According to GAM, Sr2AlNbO6 (strontium aluminum niobate) in #225 has a volume of 12 Å³/atom.
According to DFT-r2SCAN, LaAu2Li2 in I4/mmm (+0.8% biaxial strain in the (001) plane) has a volume of 21 Å³/atom.
According to DFT-PBEsol, GaLaH6 in #166 has a volume of 9 Å³/atom.
According to DFT-r2SCAN, Ga4CdSb4S in #160 has a volume of 28 Å³/atom.
At the PET-OMAD-S (machine-learned potential) level, CrB-type zirconium monosilicide (+2.25% uniaxial strain parallel to [100]) shows a volume of 17 Å³/atom. When unstrained ZrSi (Cmcm) is measured, the volume is 17.49 Å³/atom (diffraction).
At the PET-OMat-S (machine-learned potential) level, Sn3Mg in #221 shows a volume of 26 Å³/atom.
According to r2SCAN+D3(BJ), Sn3Pt2S7Se3 in P3m1 has a volume of 22 Å³/atom.
According to DFT-r2SCAN, Sc5SeTe4 in R-3m has a volume of 24 Å³/atom.